Simulation summary

yttrium hafnate (Y<sub>2</sub>Hf<sub>2</sub>O<sub>7</sub>) in C2/m, monoclinic
functional: DSH
computed E<sub>gap</sub>: 7.44 eV

RhAl<sub>7</sub> in P4/mmm, tetragonal
functional: LDA+SOC
near-Fermi-level density of states (DOS, window half-width ≈ 0.2 eV): 0.335 states/eV per atom

Mo<sub>2</sub>BGe in P6<sub>3</sub>/mmc, hexagonal
functional: DFT-PBEsol
near-Fermi-level density of states (DOS, window half-width ≈ 0.2 eV): 0.473 states/eV per atom
polycrystalline shear modulus in the Voigt-Reuss-Hill approximation: 105.4 GPa
VRH Young's modulus: 273.5 GPa
elastic constant C<sub>11</sub>: 321.5 GPa
elastic constant C<sub>12</sub>: 133.3 GPa
elastic constant C<sub>13</sub>: 206.3 GPa

MoAl in P4/mmm, tetragonal
functional: EAM (force field)
mean atomic volume: 17.4 Å3/atom

cubic barium zirconate in Pm-3m, cubic
functional: HSEsol+SOC
computed minimum direct energy gap: 4.820 eV
measured: smallest direct gap = 4.86 eV (cubic perovskite, UV-visible transmittance)

WCu4 in I4/m
functional: DFT-HSE06
remark: without LO-TO splitting
highest phonon wavenumber at q = 0 (without LO–TO splitting): 238 cm^-1

ordered Sn<sub>0.1</sub>Si<sub>0.3</sub>Ge<sub>0.6</sub> in Cm, monoclinic, strained +2.25% in shear between [010] and [100]
functional: SevenNet-0 (machine-learned potential)
remark: without LO-TO splitting
highest phonon wavenumber at q = 0 (without LO–TO splitting): 337 cm^-1

ordered In<sub>0.5</sub>Al<sub>0.5</sub>N in R-3m, rhombohedral, at a pressure of 6 GPa
functional: PET-OMat-S (machine-learned potential)
orientation-averaged phonon thermal conductivity at room temperature: 11.90 W/m·K
κ<sub>ph</sub>(300 K) perpendicular to the c axis: 12.00 W/m·K
c-axis lattice thermal conductivity at room temperature: 11.71 W/m·K
isotropic average of the lattice thermal conductivity tensor at room temperature in the absence of isotopic disorder: 11.91 W/m·K

Zr<sub>3</sub>Ir<sub>2</sub>In<sub>3</sub> in P-62m, hexagonal
functional: SevenNet-l3i5 (machine-learned potential)
lowest ω<sub>opt</sub>(Γ) (< 0 if imaginary): 60.35 cm^-1

brownmillerite Sr<sub>2</sub>In<sub>2</sub>O<sub>5</sub>, biaxial ε<sub>∥</sub> = -1.2%, (100) plane
functional: DFT-r2SCAN
strain energy E<sub>s</sub>: 2.331 meV per atom
mean biaxial stress (tension positive): -2.009 GPa

CsCa2InCl6 in R3
functional: DFT-r2SCAN
formation energy from the elements: -2.32 eV atom⁻¹

Bi<sub>2</sub>S<sub>2</sub>Te in I4/mmm, tetragonal
functional: r2SCAN+D3(BJ)
formation energy from the elements: -0.24 eV atom⁻¹